First-principles data

Ce2YScO6 (No. 14); DFT-r2SCAN; maximum local magnetic moment: 0.94 Bohr magnetons; saturation magnetisation μ_0M_s: 0.17 T; lowest energy among non-FM spin configurations, referenced to FM: 2 meV per magnetic atom
Li3IrO4 (No. 65); DFT-r2SCAN; maximum local magnetic moment: 0.76 Bohr magnetons; saturation magnetisation μ_0M_s: 0.00 T; lowest energy among non-FM spin configurations, referenced to FM: -12 meV per magnetic atom
KFe2O3 (No. 11); r2SCAN+U (remark: the magnetic order is undecided); maximum local magnetic moment: 3.92 Bohr magnetons; saturation magnetisation μ_0M_s: 0.16 T; lowest energy among non-FM spin configurations, referenced to FM: -58.4 meV per magnetic atom
Lu2Fe2Ga2C (No. 12); DFT-r2SCAN; maximum local magnetic moment: 2.23 Bohr magnetons; saturation magnetisation μ_0M_s: 0.00 T; magnitude of the spin polarisation of the Fermi-level density of states: 0.0 %; lowest energy among non-FM spin configurations, referenced to FM: -106 meV per magnetic atom
Mn4IrPt3 (I4/mmm); DFT-PBE; maximum local magnetic moment: 3.51 Bohr magnetons; saturation magnetisation μ_0M_s: 0.00 T; magnitude of the spin polarisation of the Fermi-level density of states: 0.0 %; lowest energy among non-FM spin configurations, referenced to FM: -349 meV per magnetic atom
Fe2BeSi2 (No. 123); r2SCAN+rVV10; maximum local magnetic moment: 1.35 Bohr magnetons; saturation magnetisation μ_0M_s: 0.00 T; magnitude of the spin polarisation of the Fermi-level density of states: 0.0 %; lowest energy among non-FM spin configurations, referenced to FM: -23 meV per magnetic atom
Sr4FeO5 (No. 47); DFT-r2SCAN; maximum local magnetic moment: 3.23 Bohr magnetons; saturation magnetisation μ_0M_s: 0.00 T; lowest energy among non-FM spin configurations, referenced to FM: -118 meV per magnetic atom
NaCuMnTe2 (No. 160); DFT-r2SCAN; maximum local magnetic moment: 4.20 Bohr magnetons; saturation magnetisation μ_0M_s: 0.00 T; lowest energy among non-FM spin configurations, referenced to FM: -79 meV per magnetic atom
CsFeSi2O6 (No. 43); DFT-PBE; maximum local magnetic moment: 3.58 Bohr magnetons; saturation magnetisation μ_0M_s: 0.00 T; lowest energy among non-FM spin configurations, referenced to FM: -26 meV per magnetic atom
Mn5Ge3B (No. 193); DFT-r2SCAN; maximum local magnetic moment: 2.80 Bohr magnetons; saturation magnetisation μ_0M_s: 1.38 T; magnitude of the spin polarisation of the Fermi-level density of states: 23 %; lowest energy among non-FM spin configurations, referenced to FM: 29 meV per magnetic atom
Na5Co3O8 (No. 12); DFT-r2SCAN (remark: the magnetic order is undecided); maximum local magnetic moment: 0.70 Bohr magnetons; saturation magnetisation μ_0M_s: 0.15 T; magnitude of the spin polarisation of the Fermi-level density of states: 100 %; lowest energy among non-FM spin configurations, referenced to FM: 0.0 meV per magnetic atom
CoMn7O12 (No. 15); r2SCAN+U; maximum local magnetic moment: 3.41 Bohr magnetons; saturation magnetisation μ_0M_s: 1.67 T; lowest energy among non-FM spin configurations, referenced to FM: 1 meV per magnetic atom
Cs2NaIrO4 (No. 139); DFT-r2SCAN; maximum local magnetic moment: 0.66 Bohr magnetons; saturation magnetisation μ_0M_s: 0.00 T; lowest energy among non-FM spin configurations, referenced to FM: -2 meV per magnetic atom
Lu10Mn13C18 (No. 217); DFT-r2SCAN (remark: the magnetic order is undecided); maximum local magnetic moment: 4.09 Bohr magnetons; saturation magnetisation μ_0M_s: 0.11 T; magnitude of the spin polarisation of the Fermi-level density of states: 44 %; lowest energy among non-FM spin configurations, referenced to FM: -95 meV per magnetic atom
K4Pb3Bi3Se10 (No. 12); r2SCAN+rVV10 (remark: the magnetic order is undecided); maximum local magnetic moment: 0.09 Bohr magnetons; saturation magnetisation μ_0M_s: 0.02 T; magnitude of the spin polarisation of the Fermi-level density of states: 30 %; lowest energy among non-FM spin configurations, referenced to FM: 0.6 meV per magnetic atom
NiFeVO4 (No. 8); r2SCAN+U; maximum local magnetic moment: 3.71 Bohr magnetons; saturation magnetisation μ_0M_s: 0.48 T; lowest energy among non-FM spin configurations, referenced to FM: -74 meV per magnetic atom; vs observed: NiFeVO4 (spinel, Fd-3m): saturation moment per atom = 0.1 μB (0 K)
GaVO3 (No. 148); r2SCAN+rVV10; maximum local magnetic moment: 1.46 Bohr magnetons; saturation magnetisation μ_0M_s: 0.00 T; lowest energy among non-FM spin configurations, referenced to FM: -18 meV per magnetic atom
U2Pd2In (No. 127); DFT-r2SCAN; maximum local magnetic moment: 2.38 Bohr magnetons; saturation magnetisation μ_0M_s: 0.00 T; magnitude of the spin polarisation of the Fermi-level density of states: 0.0 %; lowest energy among non-FM spin configurations, referenced to FM: -34 meV per magnetic atom; vs observed: ordered moment = 1.4 μB (for U)
Fe3O2Br5 (No. 44); r2SCAN+U+rVV10; maximum local magnetic moment: 3.51 Bohr magnetons; saturation magnetisation μ_0M_s: 0.00 T; lowest energy among non-FM spin configurations, referenced to FM: -253 meV per magnetic atom
V6NiGa (No. 200); r2SCAN+rVV10; maximum local magnetic moment: 0.31 Bohr magnetons; saturation magnetisation μ_0M_s: 0.32 T; magnitude of the spin polarisation of the Fermi-level density of states: 39 %; lowest energy among non-FM spin configurations, referenced to FM: 9 meV per magnetic atom
CrP2 (No. 58); r2SCAN+rVV10; maximum local magnetic moment: 2.18 Bohr magnetons; saturation magnetisation μ_0M_s: 0.00 T; lowest energy among non-FM spin configurations, referenced to FM: -127 meV per magnetic atom
SrBiMnFeO6 (R3); r2SCAN+U; maximum local magnetic moment: 3.92 Bohr magnetons; saturation magnetisation μ_0M_s: 0.80 T; lowest energy among non-FM spin configurations, referenced to FM: 7 meV per magnetic atom
CaGd2BeO5 (No. 140); DFT-PBE; maximum local magnetic moment: 6.78 Bohr magnetons; saturation magnetisation μ_0M_s: 0.00 T; lowest energy among non-FM spin configurations, referenced to FM: -6 meV per magnetic atom
Li2Ni3O6 (No. 12); r2SCANh; maximum local magnetic moment: 0.88 Bohr magnetons; saturation magnetisation μ_0M_s: 0.00 T